| formula | symmetry | system | functional | remark | result | experiment |
|---|---|---|---|---|---|---|
| hexagonal Co3U2Si(10-10) surface | P63/mmc | 4.4 Å thick layer | optPBE-vdW | doubtful: it includes the strain energy of another functional's geometry | E_surf 2.18 J m⁻² | - |
| hexagonal AlAg3(11-20) surface | P-6m2 | 4.3 Å thick layer | AM05 | - | electron work function 4.18 eV | - |
| rhombohedral VP2S6 | R3 | ultrathin sheet, number of layers: 2 | r²SCAN+D3(BJ) | - | electron work function 6.17 eV | - |
| Zn2SSe | Cm | Cl substituting for S (site 1 of 3), 1 in 9 | HSE06 | doubtful: it includes the strain energy of another functional's geometry | ΔE_sub 1.88 eV | - |
| orthorhombic GaInTe3 | Cmc21 | - | BEEF-vdW | - | E_form -0.28 eV atom⁻¹ | - |
| Sc6Ga2O | Fm-3m | - | HSE06 | - | computed energy gap 0.00 eV | - |
| IrB | - | (11-20)-cut slab, ca. 14 Å thick, outermost iridium exchanged for nickel | vdW-DF2 | - | electron work function 5.46 eV | - |
| Zr5TiZn6 | Cmmm | (010) surface, 20.7 Å film | r²SCAN+rVV10 | - | E_surf 2.06 J m⁻² | - |
| cubic Zn3Ti3N | Fd-3m | magnesium on the zinc site (6-fold site), 1 of 12 replaced | HSE06 | - | DOS within ~0.4 eV of EF 0.497 states/eV per atom | - |
| GaPd2Y | - | (100)-cut slab, ca. 7 Å thick, outermost gallium exchanged for silicon | r2SCAN | doubtful: the average over energy may be far from the value at the Fermi level itself, and can even change the other way | DOS within ~0.2 eV of EF 0.640 states/eV per atom | - |
| rhombohedral Pb3MgS3Se | R3m | neutral lead vacancy (site 2 of 3), 32 atoms/cell | MS0 | - | computed maximum gap around the Fermi energy 0.670 eV; computed occupied-unoccupied gap 0.000 eV | - |
| cubic Zr4As3 | I-43d | - | HLE17 | - | DOS within ~0.4 eV of EF 0.694 states/eV per atom | - |
| InP(1 1 0) surface | - | 10.4 Å thick layer | PBEsol | - | IP 5.19 eV | ionisation energy 5.68 eV (single crystal, (110) face, photoelectric threshold) |
| hexagonal Pt2Te | P63/mmc | - | HISS | - | DOS within ~0.2 eV of EF 0.361 states/eV per atom | - |
| hexagonal GaZr4PN2 | P-6m2 | neutral gallium antisite on the nitrogen site, relative to the pure elements, supercell of 32 atoms | r2SCAN | - | defect formation enthalpy ΔHf 5.17 eV | - |
| Sb2SeTe2 | P21/m | sheet, 1 layer | HSE12s | - | computed energy gap 1.15 eV | bulk Sb2SeTe2 (alloy, R-3m): band gap 0.24 eV (300 K, infrared transmission) |
| trigonal Sc2C | P-3m1 | - | optB86b-vdW | - | DOS within ~0.4 eV of EF 0.850 states/eV per atom | - |
| TaWMo2 | Immm | - | HSE06 | doubtful: it includes the strain energy of another functional's geometry | E_form -0.11 eV atom⁻¹ | - |
| triclinic Ga4In3As2Sb5 | P1 | germanium on the arsenic site (next to 3 Ga and 1 In), 1 of 4 replaced | PET-OMat-S (machine-learned potential) | - | ΔE_sub 0.62 eV | - |
| monoclinic Ag6Pd2Pt(1 0 0) surface | C2/m | 16.9 Å thick layer | PBEsol | - | E_surf 1.45 J m⁻² | - |
| trigonal SrSiV2O8 | P-3 | neutral oxygen vacancy (3-fold site), 36 atoms/cell | HSE06 | doubtful | computed maximum gap around the Fermi energy 2.475 eV | - |
| tetragonal ordered TiIn0.8Al0.2 | P4/mmm | - | r²SCAN+rVV10 | doubtful: it includes the strain energy of another functional's geometry | E_form -0.31 eV atom⁻¹ | - |
| InGa5S6 | P3m1 | - | MGGAC | - | computed maximum gap around the Fermi energy 2.017 eV; computed occupied-unoccupied gap 2.017 eV | - |
| tetragonal Nb5Te4 | I4/m | gallium on the niobium site (12-fold site), 1 of 25 replaced | r2SCAN | - | a 10.41 angstrom; unit-cell edge length c 3.980 angstrom; relative change in mean atomic volume 8.034 % | - |